Computed values

defect chalcopyrite CdAl2Se4 (space group I-4) was studied in HSE06@PBE, where its calculated maximum bandgap in the neighbourhood of the Fermi energy equals 3.022 eV and its calculated HOMO-LUMO gap equals 3.022 eV. As measured, it has a band gap of 3.07 eV (single crystal, 85 K, transmittance and reflectance).

Zn4GeSiO8 (space group I-4, #82) was studied in vdW-DF2, where its calculated maximum bandgap in the neighbourhood of the Fermi energy equals 2.589 eV and its calculated HOMO-LUMO gap equals 2.589 eV.

Within HSE06, InCuPI (space group I212121, #24) is found to have a calculated maximum bandgap in the neighbourhood of the Fermi energy of 1.042 eV and a calculated HOMO-LUMO gap of 1.042 eV.

Within PBE0, ScInAl2S6 (space group R3) is found to have a calculated maximum bandgap in the neighbourhood of the Fermi energy of 3.852 eV and a calculated HOMO-LUMO gap of 3.852 eV.

Within MS2, Ge_Al (site 3 of 3) in Al3GaMg2O8 (space group P1, #1) (1 in 6) is found to have a calculated maximum bandgap in the neighbourhood of the Fermi energy of 1.853 eV and a calculated HOMO-LUMO gap of 0.000 eV.

Within RPBE, Ga_As^0 (site 1 of 2) in Ga4PAs3 (space group I-42m, #121) (32-atom cell) is found to have a calculated maximum bandgap in the neighbourhood of the Fermi energy of 0.279 eV and a calculated HOMO-LUMO gap of 0.000 eV. Experiment gives Ga4PAs3 (alloy, F-43m) a band gap of 1.72 eV (film, photoluminescence).

Si_Sn^0 (site 1 of 2) in SnGeSiN4 (space group Pm, #6) (28-atom cell) was studied in PBEsol, where its calculated maximum bandgap in the neighbourhood of the Fermi energy equals 1.833 eV and its calculated HOMO-LUMO gap equals 1.833 eV.

O_N in BN (space group I-4m2, #119) (under -2% of biaxial strain in the (001) plane, 1 in 16) was studied in PBE+D3, where its calculated maximum bandgap in the neighbourhood of the Fermi energy equals 3.693 eV and its calculated HOMO-LUMO gap equals 0.000 eV. Experimentally, undoped BN (hexagonal, P63/mmc) has a band gap of 6.4 eV (approximate).

Within PBE, Zr_Hf^0 (site 1 of 2) in Hf3ZrO8 (space group P2/m, #10) (24-atom cell) is found to have a calculated maximum bandgap in the neighbourhood of the Fermi energy of 3.687 eV and a calculated HOMO-LUMO gap of 3.687 eV.

Within optB88-vdW, BaHCl (space group P4/nmm, #129) is found to have a calculated maximum bandgap in the neighbourhood of the Fermi energy of 3.568 eV and a calculated HOMO-LUMO gap of 3.568 eV.

Cs2SiF6 (space group Fm-3m, #225) was studied in HSE06+D3(BJ), where its calculated maximum bandgap in the neighbourhood of the Fermi energy equals 9.331 eV and its calculated HOMO-LUMO gap equals 9.331 eV.

Within PBEsol, a neutral Cd-on-Mg antisite in MgCdTe2 (space group P-4m2) (32-atom cell) is found to have a calculated maximum bandgap in the neighbourhood of the Fermi energy of 1.339 eV and a calculated HOMO-LUMO gap of 1.339 eV.